Simulation summary

- La2AuAg3 (Pmm2), at 1 GPa: HSE06 (remark: without LO-TO splitting) highest-frequency Γ mode without LO–TO splitting 157 1/cm
- SrGeF6 (Fm-3m): PBEsol G_Hill 20.10 GPa, polycrystalline Young's modulus (Hill) 53.73 GPa, elastic constant C11 143.4 GPa, elastic constant C12 10.30 GPa, elastic constant C44 6.27 GPa, VRH Poisson's ratio 0.336
- CeHI₂ (P6₃/mmc, No. 194): r2SCAN+D3(BJ) largest atomic spin magnetic moment 0.975 μB
- InTa₃ (P4/mmm, No. 123), +2.4% axial strain in the [001] direction: r2SCAN mean atomic volume 18.9 Å3/atom
- Ni₃CoFe₈ (C2/m, No. 12): PBEsol (remark: doubtful: the cell and its end members may not have kept one structure) mixing energy relative to Fe₂Co and Fe₂Ni in the I4/mmm structure 4.286 meV per atom
- Ca2MnO2Cl2 (I4/mmm): r2SCAN+rVV10 wavenumber of the lowest-lying optical phonon at the Brillouin zone centre (negative if imaginary) 86.46 1/cm
- 4H-silicon carbide (P6₃mc, No. 186): PBEsol mean atomic volume 10.3 Å3/atom; vs experimental value: SiC (R3m): volume 10.33 Å³/atom (diffraction)
- AlBN₂ (Pmc2₁, No. 26), +0.5% isotropic strain within the (001) plane: r2SCANh calculated energy band gap 5.46 eV
- RuNb (Cmcm, No. 63): r2SCAN mean atomic volume 16.1 Å3/atom; vs experimental value: RuNb (P4/mmm): volume 15.21 Å³/atom (diffraction)
- Mn₄Ca₂N₂AsP (Amm2, No. 38): mBEEF (remark: not the ground state; doubtful: it includes the strain energy of another functional's geometry) formation energy from the elements -0.61 eV atom⁻¹
- SnRh₅ (Cmmm, No. 65): LDA formation energy from the elements -0.16 eV atom⁻¹
- AlGaNP (R3m, No. 160): SCAN+rVV10 mean atomic volume 15.4 Å3/atom